Computed values

We ran r²SCAN on MgScAlO4 [R3m] and found that its O vacancy formation energy E_vac at the surface is 6.13 eV.
We ran r²SCAN on LaGd3Ta12O36 [Cm] and found that its density ρ is 8.43 g/cm3, its decomposition energy (negative if stable) is 5 meV atom⁻¹ and its cohesive energy is 7.41 eV atom⁻¹.
When the (010) surface of Hg2CdS3 [Cc] is calculated with r²SCAN+rVV10, the specific surface energy is 0.42 J m-2.
When Na2Ni(CN)4·3H2O [P-1] is calculated with HSE06, the computed E_g^dir is 4.12 eV.
When a (210)-oriented ZnHfN2 surface [Pna21] is calculated with r²SCAN (remark: may be polar), the specific surface energy is 1.87 J m-2.
We ran r²SCAN on a (01-15)-oriented CaLu2Co9 surface [R-3m] and found that its vacuum work function is 3.41 eV.
When CaMo5O8 [P21/c] is calculated with r²SCAN, the density ρ is 6.70 g/cm3, the decomposition energy (negative if stable) is -53 meV atom⁻¹ and the cohesive energy is 5.92 eV atom⁻¹.
When the neutral O vacancy in Li2GeTeO6 [R3] (oxygen chemical potential at its upper limit) is calculated with HSE06, the defect formation energy is 2.54 eV.
When Ca3Zr2O7 [Cmcm] is calculated with r²SCAN (remark: no self-trapped carrier was found), the self-trapping energy of the electron polaron is 0.00 eV and the electron self-trapping energy at a metal or metalloid site is 0.00 eV.
We ran r²SCAN on the H interstitial in ScSi3 [Cmcm] and found that its binding energy of an extra hydrogen atom to the host lattice is -0.34 eV, its change in cell volume induced by one extra hydrogen atom is 2.6 Å3 and its M_tot(host cell + one H atom) − M_tot(host cell) is 0.00 μB.
When a (012)-oriented monoclinic SrNb2O6 surface is calculated with r²SCAN, the H2 adsorption energy ΔE_ads in the molecular state from r2SCAN is -0.12 eV.
When B2 TiZn [Pm-3m] is calculated with r²SCAN, the E_form is -0.23 eV atom⁻¹.
When a (10-14)-oriented RbErS2 surface [R-3m] is calculated with the study of adsorption in HSE06+D4 (starting from r²SCAN+rVV10's structures), the CO adsorption energy (HSE06+D4) is -0.49 eV.
We ran r²SCAN+U+rVV10 on a (010)-oriented MgSeO4 surface [Cmcm] and found that its VBM depth below vacuum is 8.77 eV.
When Na2Zn2Si2O7 [Ama2] is calculated with r²SCAN, the density ρ is 3.59 g/cm3, the decomposition energy (negative if stable) is -5 meV atom⁻¹ and the cohesive energy is 5.05 eV atom⁻¹.
We ran r²SCAN+rVV10 on Hf3ZrC2 [R-3m] and found that its atomic volume is 16.4 Å3/atom.
When Ti2CuSb3 [P-4m2] is calculated with PBEsol, the atomic volume is 19.1 Å3/atom. Measurements on Ti2CuSb3 (P-4m2) find a volume of 22.18 Å³/atom (diffraction).
When Ag2MgSnTe4 [I-42m] is calculated with a search for surface states (r²SCAN+rVV10), the computed extent of unoccupied surface states into the band gap is 0.00 eV, the computed extent of occupied surface states into the band gap is 0.00 eV and the computed portion of the bandgap spanned by surface states is 0.00 eV.
We ran r²SCAN on Sc2CoGe2 [C2/m] and found that its bulk modulus B_0 is 111 GPa.
We ran r²SCAN on AlSnO3 [P-31m] and found that its density ρ is 4.66 g/cm3, its decomposition energy (negative if stable) is 122 meV atom⁻¹ and its cohesive energy is 5.45 eV atom⁻¹.
We ran an estimate of Ce³⁺'s light (r²SCAN+U ΔSCF and a learned potential's force constants, scaled to measurement) on Sr3Al2P4 [C2/c] and found that its estimated E_em (Ce³⁺, 5d→4f) is 1.86 eV.
When wurtz-stannite Li2CdSnS4 is calculated with HSE06, the computed E_g^dir is 3.06 eV and the computed band gap including spin-orbit coupling is 3.04 eV. When it is measured, the band gap is 3.26 eV (orthorhombic) and the optical gap is 3.26 eV (diffuse-reflectance spectroscopy).
We ran r²SCAN on a (151)-oriented PrNiSn2 surface [Cmcm] (treated as non-magnetic) and found that its vacuum work function is 3.96 eV.
We ran r²SCAN on a (120)-oriented SrAu3In3 surface [Pmmn] and found that its vacuum work function is 3.89 eV.
When Ta3Cu2N [P4132] is calculated with r²SCAN, the net spin moment is 0.00 Bohr magnetons per atom.
When a (0001)-oriented BaSb2O6 surface [P-31m] is calculated with r²SCAN (remark: about 2.8 eV more on a face of like energy), the χ (semilocal DFT) is 1.05 eV and the ionization energy (IE) calculated with a semilocal XC functional is 4.90 eV.
We ran the study of doping limits (r²SCAN, against HSE06's band edges) on B4 MgSe and found that its upper limit of the Fermi level under n-type doping, measured down from the CBM is -0.66 eV and its p-type dopability limit above the valence band edge is 0.24 eV.
When Bi3ScO6 [Ia-3] is calculated with r²SCAN, the ε_∞ (r2SCAN) is 5.99.
We ran r²SCAN on antiperovskite Ca3PbO [Pm-3m] and found that its density ρ is 5.04 g/cm3, its decomposition energy (negative if stable) is -47 meV atom⁻¹ and its cohesive energy is 4.15 eV atom⁻¹.
We ran r²SCAN on V5GaC2 [Immm] and found that its lowest formation energy of an A_B + B_A antisite defect pair is 2.69 eV.
When ScIn2Se4 [R-3m] is calculated with rev-vdW-DF2, the density ρ is 5.06 g/cm3, the decomposition energy (negative if stable) is 91 meV atom⁻¹ and the total DOS at the Fermi energy is 0.56 per eV per atom.
We ran r²SCAN+rVV10 on Cs2AgAl3F12 [R-3m] and found that its atomic volume is 14.4 Å3/atom.